Computed values

formula, symmetry, system, method, remark, result, lab value
CuAg₃In₂, P1, -, DFT (PBEsol), -, formation energy 0.00 eV per atom, -
InAl₂B₂N₅, Imm2, -1.5% uniaxial strain along [001], HSE06 hybrid DFT, -, calculated band gap 3.47 eV, -
SnHgSeTe, P63mc, -, SCAN, doubtful: it includes the strain energy of another functional's geometry, formation energy -0.13 eV per atom, -
MnP-type VS, -, +1% biaxial strain in the (001) plane, r2SCAN meta-GGA, -, volume 13.7 Å³ per atom, unstrained VS (Pnma): volume 14.11 Å³/atom (diffraction)
YScAg₂S₄, Cmm2, -, HSE12s, -, hole mass (harmonic mean over directions) 0.574 m_e; shear modulus (Hill average) 35.40 GPa; Young's modulus (Hill average) 91.36 GPa; highest zone-centre vibration of the computed cell 321.1 cm⁻¹; energy of mixing from YAgS2 and ScAgS2 in the P-421m structure 4.809 meV/atom; Poisson's ratio (Hill average) 0.290, -
Zn₄SeS₃F₄, P1, -, r2SCAN meta-GGA, -, calculated smallest direct gap 2.350 eV, -
MgGeS₂, R-3m, -, TASK, doubtful, electron effective mass 0.37 electron masses, -
monoclinic Ba₂BiSbO₆, -, -, DFT (PBEsol), -, formation energy -2.11 eV per atom, -
half-Heusler TiRhSb, F-43m, -, vdW-DF, -, bulk modulus 127 GPa, -
Mg₂Pb₂SnS₅, R3m, -2.4% uniaxial strain along [0001], DFT (PBEsol), -, volume 21.9 Å³ per atom, -
MgIn₂SnN₄, I-42m, -, HSE12, without LO-TO splitting, highest zone-center phonon 661 cm⁻¹, -
Al₄NSb₃, I-42m, +1.5% uniaxial strain along [110], r2SCAN+SOC, -, volume 23.0 Å³ per atom, -